Within PBEsol, TiNbO<sub>4</sub> (Pmn2<sub>1</sub>) (-1.2% isotropic strain within the (100) plane) is found to have a volume of 10.9 Å^3/atom. Ba<sub>3</sub>B<sub>6</sub>Ge<sub>2</sub>O<sub>16</sub> (P-1) (+2% isotropic strain within the (001) plane) was studied in PET-OMAD-S (machine-learned potential), where its total energy per atom referenced to zero strain equals 4.385 meV/atom and its mean in-plane normal stress in the tension-positive convention equals 2.805 GPa. Within PBE, In2GaAlSb4 (P3m1) (-3.6% biaxial strain in the (11-20) plane) is found to have an out-of-plane strain normal to (11-20) of 2.895 %. Within PW91, HfRuN<sub>2</sub> (P-3m1) is found to have a density of states at the Fermi level of 0.695 states/eV per atom and an average band velocity magnitude at E<sub>F</sub> of 2.043 10⁵ m/s. Within LDA, Sr<sub>2</sub>TiSnO<sub>6</sub> (P4/mmm) is found to have a volume of 12.3 Å^3/atom. Within HSE06@PBE, Li3PO4 (Pnma) is found to have a calculated band-gap energy of 7.76 eV. In experiments on Li3PO4 (Pnma), the optical gap is 8.16 eV (single crystal, 293 K, optical absorption edge at K = 100 cm-1). Within r2SCAN, chalcostibite-type CuSbSe<sub>2</sub> (+1.5% isotropic strain within the (001) plane) is found to have a unit cell dimension a of 6.488 Å, a b of 4.053 Å, a c of 14.84 Å, a volumetric mass density of 5.841 g/cc, a mean distance to the closest neighbouring atom of 2.462 Å and a shortest Cu–neighbor distance in the first coordination shell of 2.409 Å. LaF<sub>3</sub> (Pnma) (uniaxial [100] strain of +0.5%) was studied in PBEsol, where its calculated direct gap E<sub>g</sub>,dir equals 6.214 eV. In experiments on unstrained LaF3 (P-3c1), the band gap is 9.7 eV. Within LDA, PdPt<sub>2</sub>Ni (Pmmm) (uniaxial [010] strain of -1.2%) (remark: doubtful) is found to have a volume of 13.5 Å^3/atom. A freestanding sheet of BiIn<sub>2</sub>SbTe<sub>6</sub> (+2% uniaxial strain along the shortest lattice vector, other dimensions fixed) was studied in MACE-MPA-0 (machine-learned potential), where its total energy per atom referenced to zero strain equals 2.035 meV/atom and its uniaxial stress as force per unit width (positive for tension) equals 0.972 N/m. Within PBEsol, Li2Te (Fm-3m) (at 4 GPa) is found to have a unit cell dimension a of 6.206 Å, a volumetric mass density of 3.932 g/cc and a mean distance to the closest neighbouring atom of 2.687 Å. Experiment gives Li2Te (CaF2 type, Fm-3m) at ambient pressure a = 6.47 Å. Experiment gives Li2Te (fluorite, Fm-3m) at ambient pressure a density of 3.39 g/cm³ (X-ray). Within PBE+D3, Li<sub>3</sub>AgCl<sub>3</sub>Br (I4mm) is found to have a volume of 19.3 Å^3/atom.